Relaxed structures from a DFT study of interstitial Ni in Si2CN4 (Aea2)

They can include metastable forms and reference structures, such as a clean host or a free molecule. Learned potentials proposed many of the starting structures, and made any amorphous part.

A periodic cell (C12N48NiSi24, charge +3, atomic moments summing to 1.1 μB), relaxed in r2SCAN with forces of up to 0.14 eV/Å left:
85
Lattice="10.9346 0 0 5.4673 -6.963 -7.2743 5.4673 6.963 -7.2743" pbc="T T T"
C 16.387 0.017 -14.353
C 10.933 0.015 -14.251
C 19.081 -0.089 -11.885
C 13.657 0.125 -11.888
N 18.868 1.1 -11.897
N 13.603 1.326 -11.886
N 19.292 -1.279 -11.816
N 13.704 -1.084 -11.828
Si 7.618 -4.219 -9.716
Si 13.144 -4.091 -9.713
Si 10.379 -2.883 -9.741
Si 15.862 -2.769 -9.687
Si 11.462 2.787 -9.733
Si 16.896 2.821 -9.699
Si 8.709 4.075 -9.717
Si 14.187 4.164 -9.686
N 10.768 -1.25 -9.573
C 10.945 -0.054 -9.577
N 11.126 1.139 -9.535
C 16.332 0.027 -9.408
N 16.426 1.228 -9.426
N 16.232 -1.172 -9.308
N 11.62 -3.83 -8.979
N 17.049 -3.806 -8.972
N 8.863 -3.236 -8.993
N 7.508 3.086 -8.957
N 12.972 3.171 -8.969
N 10.227 3.729 -8.973
N 15.713 3.847 -8.957
N 14.337 -3.158 -8.946
Si 5.999 -4.124 -7.286
Si 11.428 -4.142 -7.285
Si 8.73 -2.792 -7.343
Si 14.165 -2.838 -7.265
Si 13.091 2.803 -7.293
Si 7.678 2.865 -7.272
Si 10.394 4.173 -7.324
Si 15.84 4.164 -7.274
N 8.405 -1.093 -7.242
C 8.274 0.074 -7.051
N 10.857 5.777 -7.111
N 5.718 -5.767 -6.953
N 10.987 -5.743 -7
C 13.614 -0.024 -7.009
N 13.412 1.166 -6.994
N 13.804 -1.213 -6.941
N 5.219 5.796 -6.938
N 8.17 1.269 -6.717
N 10.237 -3.108 -6.552
N 6.136 3.179 -6.552
N 8.864 3.904 -6.551
N 12.953 -3.827 -6.544
N 7.491 -3.662 -6.537
N 15.681 -3.203 -6.531
N 11.58 3.181 -6.545
N 14.331 3.736 -6.539
Si 13.094 -4.214 -4.866
Si 7.679 -4.035 -4.867
Si 4.888 -2.848 -4.856
Si 10.414 -2.777 -4.865
Si 6.002 2.795 -4.894
Si 11.354 2.852 -4.87
Si 14.144 4.052 -4.853
Si 8.734 4.323 -4.884
C 5.624 -0.048 -4.663
C 10.745 0.081 -4.672
N 6.158 1.072 -4.655
Ni 8.31 1.301 -4.653
N 10.518 1.304 -4.666
N 5.182 -1.155 -4.624
N 10.838 -1.111 -4.627
N 7.562 3.204 -4.167
N 11.597 -3.77 -4.105
N 6.158 -3.729 -4.115
N 3.395 -3.256 -4.117
N 8.873 -3.023 -4.115
N 12.908 3.055 -4.136
N 4.728 3.613 -4.119
N 10.236 3.934 -4.115
N 8.191 1.213 -2.582
C 8.248 0.02 -2.261
N 2.831 -1.271 -2.191
C 2.672 -0.075 -2.199
N 2.502 1.119 -2.157
N 8.329 -1.152 -2.054

A periodic cell (C12N48NiSi24, charge +3, atomic moments summing to 2.6 μB), relaxed in r2SCAN with forces of up to 0.15 eV/Å left:
85
Lattice="10.9346 0 0 5.4673 -6.963 -7.2743 5.4673 6.963 -7.2743" pbc="T T T"
C 16.391 0.018 -14.362
C 10.928 0.015 -14.246
C 19.077 -0.093 -11.883
C 13.656 0.126 -11.889
N 18.861 1.095 -11.897
N 13.605 1.326 -11.889
N 19.29 -1.284 -11.812
N 13.699 -1.084 -11.826
Si 7.616 -4.218 -9.718
Si 13.147 -4.095 -9.708
Si 10.373 -2.885 -9.742
Si 15.868 -2.768 -9.687
Si 11.464 2.783 -9.732
Si 16.896 2.82 -9.704
Si 8.709 4.077 -9.721
Si 14.189 4.166 -9.677
N 10.758 -1.252 -9.573
C 10.945 -0.058 -9.578
N 11.136 1.134 -9.534
C 16.337 0.027 -9.407
N 16.428 1.228 -9.427
N 16.24 -1.172 -9.308
N 11.618 -3.829 -8.985
N 17.052 -3.805 -8.963
N 8.863 -3.244 -8.99
N 7.505 3.096 -8.96
N 12.973 3.167 -8.972
N 10.224 3.722 -8.975
N 15.719 3.85 -8.957
N 14.34 -3.156 -8.949
Si 5.999 -4.124 -7.278
Si 11.429 -4.141 -7.29
Si 8.734 -2.789 -7.344
Si 14.164 -2.838 -7.268
N 8.404 -1.091 -7.267
Si 13.087 2.806 -7.294
Si 7.679 2.868 -7.279
Si 10.395 4.173 -7.327
Si 15.84 4.164 -7.274
C 8.272 0.076 -7.068
N 10.861 5.778 -7.126
N 5.714 -5.767 -6.952
N 10.992 -5.743 -7.005
C 13.608 -0.022 -7.009
N 13.395 1.165 -6.99
N 13.809 -1.21 -6.945
N 5.214 5.796 -6.931
N 8.169 1.269 -6.73
N 10.241 -3.105 -6.553
N 6.14 3.183 -6.555
N 8.864 3.905 -6.555
N 12.95 -3.822 -6.541
N 7.493 -3.655 -6.538
N 15.678 -3.202 -6.532
N 11.578 3.184 -6.541
N 14.331 3.732 -6.538
Si 13.093 -4.218 -4.863
Si 7.681 -4.032 -4.867
Si 4.887 -2.848 -4.856
Si 10.413 -2.776 -4.865
Si 5.999 2.792 -4.9
Si 11.356 2.855 -4.866
Si 14.146 4.05 -4.852
Si 8.731 4.323 -4.886
C 5.609 -0.048 -4.662
C 10.756 0.079 -4.671
N 6.141 1.072 -4.657
Ni 8.317 1.288 -4.653
N 10.527 1.302 -4.663
N 5.168 -1.155 -4.622
N 10.853 -1.112 -4.628
N 7.559 3.2 -4.164
N 11.595 -3.771 -4.109
N 6.159 -3.727 -4.112
N 3.395 -3.26 -4.118
N 8.87 -3.01 -4.11
N 12.912 3.05 -4.137
N 4.734 3.617 -4.12
N 10.233 3.934 -4.114
N 8.187 1.207 -2.568
N 2.863 -1.262 -2.187
C 2.681 -0.071 -2.196
C 8.244 0.016 -2.242
N 2.491 1.121 -2.149
N 8.32 -1.155 -2.026

A periodic cell (C12N48NiSi24, charge +1, atomic moments summing to 1 μB), relaxed in r2SCAN with forces of up to 0.19 eV/Å left:
85
Lattice="10.9346 0 0 5.4673 -6.963 -7.2743 5.4673 6.963 -7.2743" pbc="T T T"
C 16.459 -0.026 -14.396
C 10.88 0.065 -14.295
C 13.653 -0.024 -11.913
N 13.601 1.179 -11.947
N 13.711 -1.227 -11.829
N 19.376 -1.202 -11.787
C 19.15 -0.016 -11.808
N 18.926 1.17 -11.766
Si 13.157 -4.196 -9.689
Si 7.619 -4.147 -9.688
Si 10.418 -2.95 -9.687
Si 15.832 -2.752 -9.684
Si 11.466 2.658 -9.703
Si 16.877 2.895 -9.682
Si 8.745 4.148 -9.71
Si 14.101 4.118 -9.698
C 10.973 -0.149 -9.453
N 10.876 -1.348 -9.43
N 16.135 -1.108 -9.428
C 16.325 0.085 -9.421
N 11.075 1.053 -9.411
N 16.506 1.278 -9.353
N 7.464 3.299 -8.951
N 10.242 3.657 -8.965
N 15.652 3.903 -8.96
N 11.613 -3.961 -8.931
N 17.066 -3.706 -8.936
N 8.893 -3.254 -8.94
N 14.328 -3.182 -8.928
N 12.976 3.045 -8.938
N 10.921 5.746 -7.423
Si 5.971 -4.084 -7.266
Si 8.732 -2.802 -7.283
Si 7.653 2.867 -7.295
Si 10.409 4.094 -7.294
Si 15.834 4.208 -7.266
Si 11.462 -4.189 -7.224
Si 14.169 -2.814 -7.248
Si 13.132 2.786 -7.239
N 8.398 -1.153 -7.091
C 8.224 0.042 -7.119
N 8.053 1.238 -7.1
N 5.555 -5.701 -7.005
N 13.71 -1.214 -6.983
C 13.611 -0.013 -6.96
N 5.263 5.831 -6.98
N 13.505 1.185 -6.863
N 11.08 -5.823 -6.846
N 12.988 -3.838 -6.503
N 7.491 -3.739 -6.524
N 10.24 -3.187 -6.521
N 15.711 -3.09 -6.496
N 6.141 3.228 -6.54
N 11.611 3.179 -6.499
N 8.889 3.827 -6.53
N 14.329 3.806 -6.516
Si 7.667 -4.177 -4.87
Si 6.002 2.781 -4.889
Si 13.108 -4.172 -4.817
Si 4.948 -2.855 -4.804
Si 10.367 -2.803 -4.842
N 5.674 1.1 -4.798
Si 11.432 2.829 -4.821
Si 8.703 4.14 -4.837
Si 14.198 4.124 -4.826
N 10.696 -1.17 -4.567
C 5.553 -0.066 -4.556
C 10.859 0.025 -4.593
N 11.008 1.22 -4.555
N 5.453 -1.269 -4.274
N 6.132 -3.914 -4.107
N 11.593 -3.755 -4.088
N 3.404 -3.181 -4.104
N 8.848 -3.182 -4.095
N 7.508 3.114 -4.1
N 12.955 3.179 -4.087
N 4.763 3.658 -4.086
N 10.231 3.839 -4.091
N 7.877 -1.283 -2.201
Ni 5.781 -1.246 -2.237
N 3.259 -1.123 -2.172
C 8.014 -0.053 -2.223
C 2.807 0.012 -2.193
N 2.413 1.146 -2.162
N 8.182 1.14 -2.187

A periodic cell (C12N48NiSi24, charge +1, atomic moments summing to 1 μB), relaxed in r2SCAN with forces of up to 0.16 eV/Å left:
85
Lattice="10.9346 0 0 5.4673 -6.963 -7.2743 5.4673 6.963 -7.2743" pbc="T T T"
C 10.98 -0.026 -14.396
C 16.368 0.023 -14.25
N 19.362 -1.082 -12.078
N 13.765 -1.209 -11.851
C 13.618 -0.013 -11.888
N 13.456 1.182 -11.86
C 19.242 0.083 -11.84
N 19.145 1.286 -11.55
Si 13.119 -4.196 -9.705
Si 7.705 -4.009 -9.708
Si 10.447 -2.758 -9.704
Si 15.844 -2.808 -9.705
Si 16.958 2.829 -9.727
Si 11.398 2.863 -9.714
Si 14.171 4.09 -9.701
Si 8.756 4.311 -9.722
N 10.942 -1.133 -9.479
C 16.462 0.003 -9.481
C 10.787 0.062 -9.51
N 16.866 1.151 -9.457
Ni 8.597 1.298 -9.517
N 10.668 1.293 -9.481
N 16.105 -1.145 -9.45
N 17.116 -3.707 -8.957
N 14.355 -3.247 -8.955
N 8.901 -3 -8.951
N 12.948 3.082 -8.978
N 7.537 3.294 -8.992
N 15.695 3.704 -8.968
N 10.267 3.931 -8.954
N 11.617 -3.773 -8.945
N 8.21 1.222 -7.442
Si 6.02 -4.147 -7.299
Si 11.461 -4.139 -7.264
Si 14.196 -2.865 -7.286
Si 13.127 2.769 -7.286
Si 7.695 2.873 -7.314
Si 15.878 4.115 -7.307
Si 10.42 4.187 -7.253
Si 8.75 -2.769 -7.246
N 5.685 -5.794 -7.101
C 8.28 0.032 -7.139
N 5.345 5.741 -7.091
N 11.01 -5.741 -7
N 13.779 -1.248 -7.022
C 13.64 -0.05 -7.04
N 13.493 1.148 -7
N 8.371 -1.134 -6.867
N 10.785 5.788 -6.877
N 14.363 3.753 -6.558
N 13.004 -3.86 -6.513
N 7.53 -3.766 -6.54
N 15.715 -3.208 -6.54
N 10.276 -3.118 -6.523
N 6.177 3.146 -6.548
N 11.621 3.168 -6.535
N 8.896 3.789 -6.521
Si 7.658 -4.148 -4.86
Si 4.959 -2.773 -4.885
Si 5.988 2.837 -4.854
Si 14.225 4.198 -4.907
Si 13.17 -4.094 -4.821
Si 10.398 -2.779 -4.838
Si 11.487 2.852 -4.844
Si 8.722 4.145 -4.843
N 5.429 -1.166 -4.687
C 5.476 0.037 -4.655
C 10.973 0.029 -4.558
N 5.53 1.24 -4.572
N 10.743 -1.156 -4.522
N 11.204 1.214 -4.531
N 6.14 -3.769 -4.112
N 11.628 -3.766 -4.12
N 8.884 -3.195 -4.106
N 3.421 -3.034 -4.128
N 7.517 3.139 -4.111
N 12.987 3.318 -4.105
N 10.242 3.794 -4.105
N 4.795 3.864 -4.116
C 8.144 -0.067 -2.169
C 2.788 0.15 -2.194
N 7.956 1.125 -2.175
N 2.699 1.35 -2.184
N 8.322 -1.26 -2.1
N 2.881 -1.053 -2.14

A periodic cell (C12N48NiSi24), relaxed in r2SCAN with forces of up to 0.19 eV/Å left:
85
Lattice="10.9346 0 0 5.4673 -6.963 -7.2743 5.4673 6.963 -7.2743" pbc="T T T"
C 10.932 0.021 -14.296
C 16.348 0.023 -14.314
N 13.78 -1.178 -11.943
C 13.675 0.023 -11.909
C 19.117 -0.006 -11.875
N 18.963 1.19 -11.85
N 19.265 -1.203 -11.84
N 13.563 1.22 -11.823
Si 7.667 -4.17 -9.688
Si 13.153 -4.134 -9.684
Si 10.404 -2.829 -9.688
Si 15.884 -2.788 -9.68
Si 11.482 2.811 -9.693
Si 16.926 2.836 -9.696
Si 8.738 4.128 -9.688
Si 14.205 4.165 -9.689
C 10.928 -0.005 -9.453
N 10.736 -1.195 -9.423
N 16.243 -1.167 -9.396
C 16.393 0.027 -9.428
N 11.115 1.186 -9.424
N 16.532 1.224 -9.397
N 11.638 -3.779 -8.945
N 17.093 -3.775 -8.943
N 8.907 -3.238 -8.945
N 14.366 -3.156 -8.94
N 7.522 3.148 -8.943
N 12.998 3.171 -8.946
N 10.259 3.78 -8.944
N 15.727 3.823 -8.942
Si 6.005 -4.127 -7.263
Si 11.466 -4.125 -7.268
Si 8.734 -2.833 -7.28
Si 14.201 -2.808 -7.26
Si 7.646 2.802 -7.272
Si 13.152 2.832 -7.266
Si 10.414 4.156 -7.277
Si 15.878 4.168 -7.263
N 8.225 -1.234 -7.182
N 11.069 -5.751 -7.01
N 5.62 -5.747 -6.986
N 13.819 -1.186 -6.986
C 13.656 0.008 -7.016
N 13.487 1.202 -6.986
N 5.307 5.79 -6.99
N 10.676 5.797 -7.01
C 8.336 -0.041 -6.93
N 7.949 1.159 -6.939
N 7.524 -3.799 -6.512
N 12.987 -3.792 -6.519
N 15.725 -3.15 -6.519
N 10.259 -3.142 -6.522
N 6.16 3.199 -6.511
N 11.654 3.241 -6.514
N 8.926 3.69 -6.494
N 14.371 3.792 -6.515
Ni 9.464 1.172 -5.823
Si 7.693 -4.123 -4.835
Si 13.137 -4.142 -4.842
Si 4.94 -2.816 -4.837
Si 10.42 -2.765 -4.844
C 10.665 0.024 -4.806
Si 6.006 2.828 -4.835
Si 11.475 2.863 -4.843
Si 14.202 4.142 -4.838
Si 8.733 4.164 -4.838
N 10.956 1.251 -4.665
N 5.294 -1.187 -4.556
C 5.473 0.005 -4.597
N 5.646 1.199 -4.574
N 10.872 -1.167 -4.536
N 6.166 -3.785 -4.094
N 11.619 -3.783 -4.098
N 3.426 -3.18 -4.088
N 8.896 -3.128 -4.094
N 7.525 3.191 -4.085
N 12.993 3.153 -4.09
N 4.787 3.797 -4.094
N 10.264 3.857 -4.093
C 2.7 -0.036 -2.179
C 8.21 0.009 -2.168
N 2.499 1.151 -2.188
N 8.077 1.206 -2.173
N 2.896 -1.223 -2.102
N 8.337 -1.189 -2.096

A periodic cell (C12N48NiSi24, charge -3, atomic moments summing to 0.5 μB), relaxed in r2SCAN with forces of up to 0.20 eV/Å left:
85
Lattice="10.9346 0 0 5.4673 -6.963 -7.2743 5.4673 6.963 -7.2743" pbc="T T T"
C 16.298 0.044 -14.367
C 10.888 0.021 -14.266
N 19.209 -1.25 -11.876
N 13.974 -1.17 -11.85
C 13.736 0.016 -11.871
C 19.113 -0.049 -11.871
N 13.5 1.202 -11.846
N 19.015 1.151 -11.796
Si 7.628 -4.175 -9.673
Si 15.834 -2.864 -9.68
Si 10.369 -2.783 -9.678
Si 16.921 2.78 -9.685
Si 11.537 2.883 -9.675
Si 8.724 4.108 -9.692
Si 14.273 4.291 -9.723
Si 13.141 -4.138 -9.639
N 16.331 -1.237 -9.578
N 10.634 -1.12 -9.464
C 16.433 -0.041 -9.478
C 10.939 0.051 -9.471
N 11.218 1.223 -9.456
N 16.567 1.154 -9.345
N 17.058 -3.805 -8.901
N 11.604 -3.707 -8.932
N 8.853 -3.186 -8.939
N 14.319 -3.075 -8.895
N 7.514 3.144 -8.929
N 13.027 3.303 -8.926
N 10.241 3.768 -8.939
N 15.741 3.768 -8.924
Si 11.465 -4.133 -7.274
Si 8.724 -2.831 -7.256
Si 15.848 4.137 -7.255
Si 10.393 4.164 -7.263
Si 5.94 -4.109 -7.219
Si 14.071 -2.618 -7.185
Si 13.113 2.718 -7.227
Si 7.66 2.822 -7.245
N 10.65 5.819 -7.108
N 10.962 -5.727 -7.011
N 8.312 -1.199 -7.025
C 8.178 -0.001 -7.014
N 8.021 1.194 -6.967
N 5.288 5.783 -6.984
N 5.563 -5.743 -6.912
N 13.512 -1.174 -6.752
N 13.298 1.162 -6.813
N 12.989 -3.888 -6.523
N 7.495 -3.783 -6.502
N 10.236 -3.178 -6.543
N 15.683 -3.085 -6.505
N 6.157 3.204 -6.493
N 11.622 3.306 -6.496
N 14.358 3.747 -6.505
N 8.873 3.796 -6.506
C 12.89 -0.043 -6.357
C 11.774 -0.096 -5.368
Si 10.543 -2.715 -4.889
Si 11.456 2.649 -4.893
Si 13.128 -4.193 -4.849
Si 7.723 -4.097 -4.82
Si 4.916 -2.784 -4.828
N 11.259 -1.233 -4.778
N 11.135 1.007 -4.799
Si 5.991 2.85 -4.814
Si 8.76 4.115 -4.812
Si 14.155 4.084 -4.84
C 5.42 0.032 -4.559
N 5.604 1.221 -4.586
N 5.236 -1.158 -4.465
N 11.611 -3.883 -4.088
N 6.188 -3.722 -4.086
N 3.425 -3.238 -4.077
N 8.972 -3.136 -4.125
N 12.958 3.122 -4.069
N 7.487 3.237 -4.066
N 10.231 3.63 -4.063
N 4.755 3.807 -4.079
Ni 10.035 -0.147 -3.634
C 8.667 0.322 -2.543
N 8.797 -0.991 -2.407
N 2.875 -1.222 -2.176
C 2.696 -0.031 -2.162
N 2.533 1.162 -2.063
N 7.858 1.193 -2.04

A periodic cell (C12N48NiSi24, charge -2), relaxed in r2SCAN with forces of up to 0.19 eV/Å left:
85
Lattice="10.9346 0 0 5.4673 -6.963 -7.2743 5.4673 6.963 -7.2743" pbc="T T T"
C 16.329 0.035 -14.356
C 10.858 0.027 -14.255
N 19.19 -1.253 -11.878
C 19.098 -0.051 -11.877
C 13.745 0.016 -11.866
N 13.986 -1.169 -11.844
N 19 1.15 -11.811
N 13.51 1.202 -11.839
Si 7.632 -4.176 -9.665
Si 15.839 -2.859 -9.681
Si 10.366 -2.779 -9.675
Si 16.925 2.784 -9.678
Si 11.528 2.88 -9.679
Si 8.722 4.107 -9.689
Si 14.273 4.279 -9.724
Si 13.139 -4.128 -9.641
N 16.336 -1.236 -9.582
N 10.636 -1.118 -9.452
C 16.433 -0.039 -9.494
C 10.939 0.052 -9.466
N 11.223 1.224 -9.442
N 16.558 1.158 -9.373
N 17.053 -3.814 -8.904
N 11.604 -3.705 -8.932
N 8.848 -3.181 -8.938
N 14.318 -3.064 -8.896
N 7.518 3.136 -8.925
N 13.023 3.302 -8.925
N 10.241 3.772 -8.94
N 15.74 3.774 -8.923
Si 11.466 -4.14 -7.279
Si 8.715 -2.832 -7.257
Si 15.849 4.139 -7.251
Si 10.389 4.166 -7.265
Si 5.934 -4.112 -7.219
Si 14.089 -2.642 -7.19
Si 13.114 2.74 -7.238
Si 7.66 2.818 -7.24
N 10.692 5.808 -7.094
N 10.993 -5.736 -7.002
N 8.32 -1.201 -7.004
C 8.179 -0.004 -7
N 8.025 1.192 -6.952
N 5.254 5.789 -6.98
N 5.53 -5.737 -6.903
N 13.289 1.149 -6.859
N 13.529 -1.17 -6.747
N 12.987 -3.868 -6.521
N 7.489 -3.789 -6.506
N 10.229 -3.194 -6.544
N 15.684 -3.072 -6.501
N 6.156 3.208 -6.492
N 11.615 3.278 -6.506
N 14.356 3.729 -6.498
N 8.875 3.796 -6.507
C 12.952 -0.038 -6.408
C 11.745 -0.094 -5.334
Si 10.533 -2.753 -4.9
N 11.219 -1.227 -4.872
Si 11.467 2.679 -4.891
Si 13.139 -4.189 -4.847
Si 7.72 -4.106 -4.826
Si 4.926 -2.777 -4.82
N 11.176 1 -4.784
Si 5.991 2.855 -4.812
Si 8.758 4.121 -4.816
Si 14.159 4.089 -4.833
C 5.423 0.038 -4.55
N 5.603 1.228 -4.577
N 5.236 -1.152 -4.46
N 11.628 -3.847 -4.079
N 6.192 -3.724 -4.086
N 3.43 -3.231 -4.079
N 8.972 -3.136 -4.129
N 12.959 3.111 -4.07
N 7.49 3.238 -4.064
N 10.232 3.623 -4.064
N 4.755 3.814 -4.076
Ni 10.004 -0.153 -3.64
C 8.649 0.315 -2.521
N 8.786 -0.992 -2.427
N 2.851 -1.229 -2.166
C 2.692 -0.034 -2.154
N 2.54 1.162 -2.071
N 7.871 1.206 -2.025

A periodic cell (C12N48NiSi24), relaxed in r2SCAN with forces of up to 0.18 eV/Å left:
85
Lattice="10.9346 0 0 5.4673 -6.963 -7.2743 5.4673 6.963 -7.2743" pbc="T T T"
C 16.398 -0.015 -14.306
C 11.075 0.033 -14.226
Ni 12.211 -1.156 -13.104
C 13.421 -0.016 -12.079
N 13.708 -1.244 -11.963
N 19.307 -1.205 -11.859
C 19.147 -0.01 -11.883
N 13.628 1.174 -11.804
N 18.982 1.184 -11.842
Si 13.159 -4.17 -9.696
Si 7.68 -4.135 -9.703
Si 10.425 -2.835 -9.696
Si 15.873 -2.796 -9.704
Si 11.479 2.796 -9.704
Si 16.951 2.832 -9.702
Si 14.199 4.13 -9.704
Si 8.757 4.15 -9.705
N 16.156 -1.152 -9.465
C 10.947 -0.014 -9.455
C 16.37 0.033 -9.464
N 10.803 -1.21 -9.445
N 11.085 1.183 -9.397
N 16.578 1.218 -9.396
N 11.642 -3.808 -8.955
N 17.117 -3.721 -8.959
N 8.91 -3.186 -8.953
N 14.369 -3.192 -8.952
N 12.999 3.14 -8.956
N 7.535 3.181 -8.957
N 10.275 3.793 -8.958
N 15.733 3.812 -8.961
Si 11.477 -4.159 -7.276
Si 6.005 -4.141 -7.297
Si 8.736 -2.847 -7.274
Si 14.211 -2.843 -7.273
Si 7.688 2.799 -7.291
Si 13.156 2.79 -7.278
Si 10.429 4.125 -7.277
Si 15.856 4.154 -7.288
N 5.49 -5.741 -7.225
C 8.154 -0.035 -7.052
N 11.101 -5.785 -7.015
N 8.324 -1.227 -7.004
N 13.822 -1.222 -7.005
C 13.677 -0.027 -7.037
N 7.968 1.157 -7.041
N 13.53 1.169 -7.005
N 10.756 5.756 -6.988
N 5.221 5.796 -6.927
N 7.528 -3.834 -6.533
N 12.996 -3.818 -6.528
N 10.261 -3.181 -6.534
N 15.734 -3.17 -6.527
N 11.647 3.159 -6.531
N 6.193 3.251 -6.514
N 8.927 3.717 -6.528
N 14.369 3.763 -6.526
Si 7.698 -4.195 -4.851
Si 10.413 -2.823 -4.859
Si 6.008 2.8 -4.851
Si 11.477 2.817 -4.853
Si 8.752 4.101 -4.859
Si 14.212 4.132 -4.851
Si 13.155 -4.15 -4.848
Si 4.966 -2.842 -4.85
N 5.598 1.178 -4.664
N 5.367 -1.22 -4.573
N 10.782 -1.192 -4.608
C 5.484 -0.023 -4.645
C 10.924 0.005 -4.617
N 11.062 1.204 -4.568
N 6.172 -3.832 -4.109
N 11.636 -3.785 -4.103
N 3.44 -3.174 -4.106
N 8.894 -3.169 -4.108
N 7.537 3.118 -4.106
N 12.995 3.162 -4.107
N 4.799 3.777 -4.101
N 10.27 3.813 -4.108
N 2.922 -1.188 -2.157
C 2.735 0.004 -2.189
C 8.198 -0.024 -2.167
N 2.542 1.193 -2.162
N 8.037 1.168 -2.155
N 8.35 -1.22 -2.116

A periodic cell (C12N48NiSi24, charge +1, atomic moments summing to 1 μB), relaxed in r2SCAN with forces of up to 0.18 eV/Å left:
85
Lattice="10.9346 0 0 5.4673 -6.963 -7.2743 5.4673 6.963 -7.2743" pbc="T T T"
C 11.038 -0.062 -14.263
C 16.373 0.013 -14.325
Ni 11.397 -1.331 -11.939
N 13.454 -1.268 -11.915
N 19.439 -1.173 -11.861
C 13.564 -0.038 -11.945
C 19.161 0.005 -11.905
N 13.687 1.16 -11.917
N 18.914 1.182 -11.888
N 10.95 -1.198 -9.876
Si 13.159 -4.163 -9.693
Si 7.681 -4.115 -9.738
Si 10.433 -2.849 -9.745
Si 15.873 -2.758 -9.723
Si 11.494 2.792 -9.685
Si 16.935 2.874 -9.717
Si 8.763 4.163 -9.729
Si 14.203 4.163 -9.703
C 11.023 -0.009 -9.569
C 16.376 0.063 -9.475
N 16.501 1.262 -9.453
N 16.242 -1.137 -9.44
N 11.119 1.157 -9.299
N 11.635 -3.772 -8.958
N 17.103 -3.743 -8.988
N 8.915 -3.137 -8.987
N 14.363 -3.148 -8.975
N 13.018 3.141 -8.962
N 7.525 3.211 -8.981
N 10.274 3.782 -8.974
N 15.747 3.885 -8.95
Si 6.023 -4.176 -7.335
Si 11.474 -4.14 -7.28
Si 8.736 -2.831 -7.292
Si 14.226 -2.827 -7.285
Si 7.691 2.784 -7.322
Si 13.141 2.801 -7.278
Si 15.907 4.118 -7.255
Si 10.396 4.154 -7.293
N 5.693 -5.859 -7.22
C 8.218 -0.027 -7.083
N 8.125 1.173 -7.101
N 11.085 -5.759 -7.03
N 8.317 -1.226 -7.011
N 13.939 -1.19 -6.977
C 13.719 -0.004 -6.998
N 13.504 1.183 -6.957
N 10.715 5.786 -7.006
N 5.473 5.699 -6.691
N 7.53 -3.839 -6.552
N 6.156 3.057 -6.562
N 14.364 3.793 -6.558
N 12.988 -3.769 -6.54
N 15.725 -3.286 -6.536
N 10.257 -3.155 -6.547
N 11.625 3.2 -6.542
N 8.879 3.771 -6.547
Si 7.72 -4.181 -4.866
Si 13.127 -4.135 -4.865
Si 4.979 -2.916 -4.865
Si 10.4 -2.768 -4.871
Si 6.02 2.686 -4.881
Si 11.443 2.868 -4.863
Si 8.683 4.114 -4.877
Si 14.206 4.142 -4.888
N 5.458 -1.312 -4.637
N 10.724 -1.129 -4.634
C 5.523 -0.11 -4.625
C 10.881 0.066 -4.62
N 5.591 1.096 -4.55
N 11.025 1.264 -4.544
N 4.808 3.727 -4.161
N 6.174 -3.935 -4.115
N 11.631 -3.713 -4.114
N 3.451 -3.212 -4.121
N 8.894 -3.17 -4.108
N 7.536 3.06 -4.119
N 12.975 3.218 -4.132
N 10.229 3.886 -4.139
N 2.946 -1.161 -2.229
N 8.276 -1.199 -2.169
C 2.779 0.034 -2.246
N 2.614 1.23 -2.205
C 8.175 0.002 -2.145
N 8.069 1.2 -2.048
